Computed values

formula; symmetry; case; method; remark; result; expt.
BiMgRb; P4/nmm, No. 129; -; HSE; -; calculated band gap 0.91 eV; -
ordered Ba0.5Ca0.5Sr2InO; I4/mmm, No. 139; strained +1.12% in shear between [001] and [100]; r²SCAN; -; "DOS within ~0.2 eV of E_F 0.729 states/eV per atom; total energy per atom referenced to zero strain 0.391 meV/atom; τ 0.399 GPa"; -
Fr2H6Pd; Fm-3m, No. 225; at p = 2 GPa; HSE; -; calculated minimum direct band gap 4.253 eV; -
AlCuPtRh; Pmmm, No. 47; -; HSE; without LO-TO splitting; highest phonon wavenumber at q = 0 (without LO–TO splitting) 278 1/cm; -
NiFeSe2; P-4m2; -; rVV10; not the ground state; "c12 17.55 GPa; c13 20.24 GPa; c33 47.64 GPa; c44 12.21 GPa; largest atomic spin magnetic moment 1.627 Bohr magnetons; ν_VRH 0.270"; -
In4Al2AsSb5; P3m1; +2% biaxial strain in the (0001) plane; GGA-PBEsol; without LO-TO splitting; highest phonon wavenumber at q = 0 (without LO–TO splitting) 306 1/cm; -
BGaP2; R3m, No. 160; -; MACE-MPA-0 (machine-learned potential); -; cell volume per atom 15.8 Å³/atom; -
WRhAl; P3112; -; SevenNet-l3i5 (machine-learned potential); -; bulk modulus K 223 GPa; -
In2Sn; P6_3/mmc, No. 194; -; r²SCAN; -; lowest optical phonon frequency at Γ (imaginary shown as negative) -30.50 1/cm; -
AgPd4Y; F-43m, No. 216; -; DFT-LDA; -; formation energy from the elements -0.57 eV atom⁻¹; -
ordered Cd0.25Hg0.75S0.25Te0.75; Amm2, No. 38; ε_biax = -0.8% in the (001) plane; Stillinger-Weber (force field); -; lowest optical phonon frequency at Γ (imaginary shown as negative) 41.84 1/cm; -
Pd2In3; P-3m1; +2.4% uniaxial strain along [0001]; HSE; -; lowest optical phonon frequency at Γ (imaginary shown as negative) 88.96 1/cm; -
CGe2; I-4m2, No. 119; -; r²SCAN; -; DOS within ~0.2 eV of E_F 0.027 states/eV per atom; -
magnesium selenate; I-4, No. 82; ε_biax = +0.75% in the (001) plane; HSE; -; calculated band gap 6.29 eV; -
BeLiP; P4/nmm, No. 129; -0.75% [001] uniaxial strain; PBEsol+D3(BJ); -; CBM effective mass 0.32 m_0; -
TiSn3SSe7; P3m1; -; SCAN; -; hole conductivity effective mass (directional harmonic mean) 0.199 m_0; -
NbO8ScSi2; I-4m2, No. 119; -; GGA-PBEsol; -; static dielectric constant ε_0 15.0; -
Be3Cd3S5Te; P3m1, No. 156; -; SevenNet-0 (machine-learned potential); -; formation energy from the elements -0.63 eV atom⁻¹; -
Y3AsTe2; P-3m1; -; r²SCAN; -; "lattice parameter a 4.247 Å; length of lattice vector c 10.66 Å; mass per unit volume 5.953 g/cm3; mean nearest-neighbor separation 2.974 Å; shortest As nearest-neighbour distance 2.876 Å; maximum first-shell As–neighbour separation r_max 2.876 Å"; -
Cd3S4Se2Zn3; P3m1, No. 156; -; TASK; -; hole conductivity effective mass (directional harmonic mean) 0.503 m_0; -
CGe5SiSn; Cm, No. 8; -; r2SCAN+SOC; -; energy relative to the composition-weighted average of SnSi6C and SnGe6C in their Cm forms 14.70 meV/atom; -
AlB2-type CaSi2; P6/mmm; -; r²SCAN; -; formation energy from the elements -0.34 eV atom⁻¹; CaSi2 (R-3m): formation enthalpy = -113 kJ/mol (give or take 0.017, at 298 K, from vapour pressures by Knudsen effusion)
InB4P3As2; I-4m2; -; r2SCAN+SOC; -; formation energy from the elements -0.19 eV atom⁻¹; -
ordered Ti0.5Zr0.5B; Amm2, No. 38; -; GGA-PBEsol; -; cell volume per atom 11.9 Å³/atom; -